Calculated properties

crystal & symmetry & system & functional & remark & result & experiment \\
\hline
tetragonal EuGeLi₂S₄ & I4̄2m, No. 121 & geometry: r2SCAN & r2SCAN0 & - & calculated VBM–CBM gap 3.16 eV & band gap 2.54 eV \\
aragonite-type strontium carbonate & - & geometry: r2SCAN & AFQMC & in a supercell of 20 atoms, carried to the infinite crystal by the RPA & volume 12.8 Å^3/atom & volume 12.84 Å³/atom (diffraction) \\
AlCTi₂ MAX phase & P6₃/mmc, No. 194 & - & GGA-PBEsol & - & cell parameter a 3.038 Å; lattice parameter c 13.636 Å & a = 3.06, c = 13.647 Å (powder XRD) \\
monoclinic strontium magnesium fluoride & P2₁, No. 4 & geometry: r2SCAN & r2SCAN with independent particles and HSE06's gap, where absorption reaches 1 per μm & - & calculated optical band gap 9.32 eV & - \\
monoclinic dithallium tritelluride & Cc, No. 9 & - & r2SCAN0 & - & ΔHf -0.23 eV atom⁻¹ & Tl2Te3 (C2/c): formation enthalpy -90.2 kJ/mol (at 298 K, by electromotive force measurements) \\
YTe3 & Cmcm & - & GGA-PBE & - & cell parameter a 4.316 Å; lattice parameter b 27.061 Å; lattice parameter c 4.378 Å & - \\
alpha-BeCl2 & Ibam & on the r2SCAN+rVV10 structure & AFQMC & - & cohesive energy (Ec) 3.77 eV atom⁻¹ & BeCl2 (phase not stated): cohesive energy 3.66 eV per atom (heats of formation) \\
antigorite m = 17 (H₆₂Mg₄₈O₁₄₇Si₃₄) & - & - & revPBE+D3 & - & shear modulus (isotropic average) 38.7 GPa; Young's modulus of a randomly oriented polycrystal 97.4 GPa; Poisson's ratio (polycrystalline average) 0.257; elastic stiffness coefficient c11 104 GPa; elastic stiffness coefficient c12 17.6 GPa; elastic stiffness coefficient c13 19.9 GPa & - \\
monoclinic CaO₆Sr₂W & P2₁/c, No. 14 & geometry: r2SCAN & DD-r2SCANH with spin-orbit coupling & - & calculated VBM–CBM gap 5.64 eV & band gap 3.51 eV (double perovskite, powder, optical gap quoted from earlier work) \\
triclinic O₁₁Pb₂Se₂V₂ & P1̄, No. 2 & - & HSE & - & calculated lowest direct bandgap 3.86 eV & - \\
orthorhombic Y211 & Pnma, No. 62 & - & revPBE & in its own antiferromagnetic order & net magnetization 0.00 μB/atom & - \\
RbSb & P212121 & - & HSEsol & - & cell parameter a 7.145 Å; lattice parameter b 7.329 Å; lattice parameter c 12.742 Å & a = 7.315, b = 7.197, c = 12.815 Å (on the paper's own axes) \\